Calculated properties

scalar-relativistic LDA predicts that an isolated pair of neutral Si atoms (lowest electronic state found, classical scattering by the repulsive part of the potential, by centre-of-mass energy) (remark: not checked against measurements) has a cross section for momentum transfer at an energy of 100 eV of 2.69 Å², a cross section for momentum transfer at an energy of 300 eV of 1.45 Å², a cross section for momentum transfer at an energy of 1000 eV of 0.672 Å² and a cross section for momentum transfer at an energy of 3000 eV of 0.267 Å².

rev-vdW-DF2 predicts that the (110) face of tantalum with one copper atom incorporated substitutionally in its first atomic layer (remark: this method missed its lab check on pure metals) has a formation energy of substitutional Cu on the Ta site (referenced to the elemental solids) of 0.05 eV and a solute segregation energy (zero at the corresponding site 4.6 Å deep, negative where this site is more stable) of -0.57 eV.

r2SCAN predicts that Zn solute atom at the Σ3 (111) symmetric tilt grain boundary about [1-10] in fcc Cu (one solute atom per 0.66 nm²) (remark: not checked against measurements) has a free surface segregation energy E_seg (bulk Cu substitutional reference, most stable site on either fracture surface, exothermic negative) of -0.25 eV.

r2SCAN with semicore states predicts that an In atom (bonded to 6 O at 2.12 to 2.32 Å) in amorphous In-Ga-Zn oxide (In:Ga:Zn = 3:1:1) (defect-free, quenched sample 2) (remark: such values missed their lab check, which had only other elements; a learned potential made the glass) has a ¹¹⁵In quadrupolar coupling constant C_Q of -207 MHz.

RPBE ΔSCF on r2SCAN+rVV10 geometries predicts that a Si atom (in C5H15N2Si; bonded to 2 N and C, and to 2 W of the surface) of reacted SiMe2(NMe2)2 (split into C5H15N2Si (on W) and CH3 (on W)) on pristine W(110) (coverage 0.88 per nm²) (remark: its lab check passed, but had no case like this; other products may be lower) has a Si 2p3/2 core-electron binding energy (CEBE) from EF on a scale anchored to one measured line of 100.23 eV.

ωB97M-V//PBE0-D3(BJ) predicts that gaseous [AgMe]2 has a multiplicity (2S + 1) of the ground state of 1.

one-shot HSE06 on r2SCAN+rVV10 orbitals and geometries gives a free-standing (101) slab of polar orthorhombic (Pca21) ZrO2 with 8 cation layers (polar axis c, with 2 × (F⁻ added on the positive face and O replaced by F on the negative face) per 37 Å² cell) (remark: not checked against measurements; the k-mesh can miss a band edge) an ionisation energy of the positively polarised face of 8.36 eV, an ionization potential of the negatively polarized surface of 6.59 eV, an electron affinity of the positive polar surface of 3.26 eV, a P− surface electron affinity of 1.49 eV and a calculated bandgap (counting any surface states) of 5.10 eV.

scalar-relativistic r2SCAN gives a two-atom system of uncharged Br and Ta in free space (lowest electronic state found, the interaction energy over the bare nuclei's repulsion) (remark: not checked against measurements; lacks spin-orbit coupling, which matters here) a screening function at an interatomic distance of 1.1 Å of 0.00392, a screening function at an interatomic distance of 1.2 Å of 0.00279, a screening function at an interatomic distance of 1.3 Å of 0.00194, a screening function at an interatomic distance of 1.4 Å of 0.00131, a screening function at an interatomic distance of 1.5 Å of 0.000860 and a screening function at an interatomic distance of 1.6 Å of 0.000528.

r2SCAN+rVV10//rev-vdW-DF2 predicts that Pt2Si (I4/mmm) has a formation energy from the elements of -0.75 eV per atom. Measurements on Pt2Si (I4/mmm) find a formation enthalpy of -190 kJ/mol (298.15 K, calorimetry).

ωB97M-V//ωB97X-D3(BJ) gives gas-phase negative ion formation via e⁻ + NiCl2(PH3) → NiCl(PH3)⁻ + Cl (remark: not checked against measurements; unsure, as CCSD(T) disagrees; the double hybrid and the other functionals disagree) a thermochemical onset at 0 K of 1.94 eV.

r2SCAN+rVV10 predicts that (Pb, Ta) co-doped rutile TiO2 with 1 Pb and 2 Ta on Ti sites in 8 formula units (lowest arrangement found, stress-free, space group Cm) (remark: not checked against measurements) has a calculated bandgap of 1.88 eV.

r2SCAN+rVV10 predicts that AlN(10-10) (initially clean) + 9.7 HF(ads) per nm² (0.93 nm² cell) (remark: a rebuilt layer, which a real surface needn't reach) has a mean Bader charge of added F bonded to 1 Al of -0.89 e and a mean bonded F-Al interatomic distance, added F attached to 1 Al of 1.675 Å.

HSE06 on r2SCAN geometries gives a Ga atom (bonded to 4 O; to 5 O without the defect; 2.96 Å from the defect) at an O vacancy holding one H (charge -1; as H on metal; the missing O was bonded to 2 In and 1 Ga; nearest metals Zn at 1.5 Å, In at 1.9 Å, Zn at 2.1 Å, Zn at 2.6 Å and Ga at 3.0 Å) in amorphous InGaZnO4 (cooled at 270 K/ps) (remark: such values missed their lab check; a learned potential made the glass; metals trap two of the electrons, and in HSE06 such forms are almost never as stable as charge +1; includes a lasting rearrangement of the glass) a ⁷¹Ga NMR quadrupolar coupling parameter C_Q of 14.2 MHz.

B2GP-PLYP-D3(BJ)//ωB97X-D3(BJ) gives formation of a rearranged PbI3⁺ ion via e⁻ + PbI4 → PbI3⁺ + I + 2e⁻ in the gas phase (remark: not checked against measurements) a thermochemical onset at 0 K of 9.30 eV.

r2SCAN predicts that H_i defect in amorphous In-Ga-Zn oxide, cation ratio In:Ga:Zn = 5:1:6 (162-atom sample no. 5) (remark: a learned potential made the glass; not checked against measurements) has an average energy across every O site relative to the most stable form found, +1 charge state of 0.66 eV and a standard deviation of the energy over all O sites, charge +1 of 0.37 eV.

PBEsol predicts that Pca2₁ ZrO2 with 12.5% La on cation sites and compensating vacancies on 3.12% of O sites, dopants filling adjacent cation planes perpendicular to the b axis in turn (stress-free, Zr28La4O62 cell, single domain, axis 1 the long one and 3 along the polarization as counted from fluorite) (remark: not checked against measurements; linear only in small strains; functionals disagree widely) has an e33 of -1.10 C/m2.

HSE06-D3(BJ)//r2SCAN+rVV10 with a ωB97M-V cluster correction predicts that the etch step (*Si)3Si(CH3) + HF(g) → (*Si)3SiF + CH4(g) (HF replacing CH3) on Si(111):CH3 (one CH3 bound to each first-layer Si) (1.15 nm² cell) (remark: not checked against measurements) has an adsorption energy ΔE_ads of the unreacted species (more negative = more strongly bound) of -0.12 eV, a reaction energy from separated reactants to separated products of -1.37 eV, a ΔE (separated reactants → adsorbed products) of -1.48 eV and an E_des of the gaseous product of 0.11 eV.

PBE0-D3(BJ)//ωB97X-D3(BJ) predicts that the gas-phase dissociative ionization e⁻ + BCl2(NH3) → BCl(NH3) + Cl⁺ + 2 e⁻ (remark: not checked against measurements) has a thermochemical onset at 0 K of 17.54 eV.

r2SCAN predicts that Y2CoGa8 (P4/mmm) (r2SCAN structure) has an average Fermi velocity of 7.61 ×10⁵ m/s.

r2SCAN+rVV10 gives wurtzite-structure GaN with 8.33% of its cation sites occupied by Gd ((0001) film at -2% biaxial strain, one quasi-random Ga44Gd4N48 cell) (remark: not checked against measurements) a static dielectric constant perpendicular to c at fixed strain of 9.78 and an εzz (static, z ∥ c) at constant strain of 11.21.

r2SCAN+rVV10 gives a full inhibitor layer of 1,3-dimethylimidazol-2-ylidene (bound by IMe → IMe*) on amorphous Al2O3 with 7.2 OH per nm² (1.11 nm² cell, 0.9 molecules per nm²) (remark: one more molecule would fit; one patch of a glass that a learned potential made; the slab has a lower form) an average C-Al bond length to the surface of 2.08 Å, a mean charge of a molecule's largest adsorbed fragment from Bader analysis of 0.04 e and a shift in the slab cell's dipole moment on inhibitor coverage, relative to the uninhibited surface (positive end towards vacuum counted as positive) of 0.84 e Å.

r2SCAN on HSE06 geometries gives a Cr-on-Ga substitution in beta-Ga2O3 (C2/m) (charge +2, spin 1/2, on the Ga site with 4 O at a mean 1.84 Å, about Cs symmetry, nucleus: O with 1 Cr at 1.71 Å and 2 Ga at 1.92 to 2.13 Å, 1.71 Å from the atom with the most spin, mean of 2 alike) (remark: the sign means little, as η is near 1) an eQV_zz/h at the ¹⁷O nucleus of 2.98 MHz.

ωB97X-D3(BJ) predicts that gaseous GeFBr⁺ (doublet, cation of: bromofluorogermylene) has a Ge-F internuclear distance of 1.686 Å, a Ge-Br internuclear distance of 2.227 Å and an angle subtended at Ge by Br and F of 118 degrees.

r2SCAN + a Boltzmann size-effect model gives Al3Os2 (I4/mmm) ((111) top surface, current along [1-10], single crystal with fully diffuse surfaces) (remark: not checked against measurements; its bulk resistivity comes from a calculation that missed its lab check) a ρ(295 K) of a square wire, w = h = 5 nm of 32.8 micro-ohm cm, a ρ(295 K) of a square wire, w = h = 10 nm of 21.4 micro-ohm cm and a ρ(295 K) of a square wire, w = h = 20 nm of 15.6 micro-ohm cm.